Calculated properties

We ran SevenNet-l3i5 (machine-learned potential) on orthorhombic La₂Cu₂Cd in Cmmm, no. 65 and found that its volume is 24.5 Å³/atom.
We ran PBEsol+U on tetragonal Sr₂TiZrO₆ in P4/mcc, no. 124 and found that its volume is 12.9 Å³/atom.
We ran PBEsol on tetragonal potassium niobate and found that its volume is 12.8 Å³/atom. In experiments on KNbO3 (P4mm), the volume is 12.98 Å³/atom (diffraction).
When monoclinic Al₂In₂P₂AsSb in Pm, no. 6 is calculated with r2SCAN, the volume is 25.7 Å³/atom.
We ran PBEsol on monoclinic Ti₃Sn₂Sb₂ in C2/m, no. 12 and found that its volume is 21.9 Å³/atom.
We ran PET-OMat-S (machine-learned potential) on orthorhombic HfZrGe₂Si₂ in F222, no. 22 and found that its volume is 17.3 Å³/atom.
We ran SevenNet-l3i5 (machine-learned potential) on tetragonal SnPb₃Se₂Te₂ in I4/mmm, no. 139 and found that its volume is 32.2 Å³/atom.
We ran r2SCAN+rVV10 on chalcopyrite magnesium silicon phosphide and found that its volume is 20.7 Å³/atom. Experimentally, MgSiP2 (I-42d) has a volume of 20.65 Å³/atom (diffraction).
When trigonal ZrTi₂C₃ in P-3m1, no. 164 is calculated with CHGNet 0.3.0 (machine-learned potential), the volume is 11.1 Å³/atom.
We ran PBE on orthorhombic zinc metatitanate in Pna2₁, no. 33 and found that its volume is 10.4 Å³/atom.
We ran PBEsol on LaMn2Ge2 in I4/mmm and found that its volume is 17.5 Å³/atom.
We ran r2SCAN on tetragonal Sn₃Si in P-4m2, no. 115 and found that its volume is 31.1 Å³/atom.
We ran PBEsol on chalcopyrite BeGeAs₂ and found that its volume is 19.6 Å³/atom.
When orthorhombic CdInGaO₄ in Imma, no. 74 is calculated with MACE-MPA-0+D3(BJ) (machine-learned potential), the volume is 12.9 Å³/atom.
When MgZnW2O8 in P2 is calculated with MACE-MPA-0 (machine-learned potential), the volume is 11.6 Å³/atom.
We ran PBEsol on tetragonal LaFeSi in P4/nmm, no. 129 and found that its volume is 19.2 Å³/atom.
When cubic NaCdGa₂ in Fm-3m, no. 225 is calculated with PBE, the volume is 21.3 Å³/atom.
We ran MACE-MPA-0 (machine-learned potential) on trigonal Li₂SnN₂ in P-3m1, no. 164 and found that its volume is 10.4 Å³/atom.
We ran PBEsol on hexagonal TaWN₂ in P-6m2, no. 187 and found that its volume is 10.4 Å³/atom.
We ran PET-MAD-S 1.6+D3(BJ) (machine-learned potential) on Ga2TeSe in P63mc and found that its volume is 27.2 Å³/atom.
We ran MACE-MPA-0 (machine-learned potential) on Hf2SiGeO8 in Fmm2 and found that its volume is 25.2 Å³/atom.
We ran PBEsol on trigonal MgCdZn₂O₄ in P3m1, no. 156 and found that its volume is 12.8 Å³/atom.
When MgZn3S4 in P-43m is calculated with PBE, the volume is 20.9 Å³/atom.
We ran PBE on tetragonal Mg₂CdPI₃ in P4/mmm, no. 123 and found that its volume is 29.0 Å³/atom.
We ran PBEsol on rock salt barium oxide in Fm-3m, no. 225 and found that its volume is 21.2 Å³/atom.
When tetragonal NiAgIn₄ in I422, no. 97 is calculated with PBE, the volume is 21.0 Å³/atom.
When TaVNbWO8 in Imm2 is calculated with PBEsol, the volume is 10.9 Å³/atom.
When trigonal WMoGe₂ in P-3m1, no. 164 is calculated with PBEsol, the volume is 15.5 Å³/atom.
When monoclinic PtCu₃ in C2/m, no. 12 is calculated with MEAM (force field), the volume is 12.8 Å³/atom.
When Ta2Mo in Fmmm is calculated with PBEsol, the volume is 16.8 Å³/atom.
When monoclinic BiSb₃S₂Te₄ in Cm, no. 8 is calculated with LDA, the volume is 28.7 Å³/atom.
When CdCN2 in C2/m is calculated with PBEsol, the volume is 13.1 Å³/atom. In experiments on CdCN2 (R-3m), the volume is 13.10 Å³/atom (diffraction).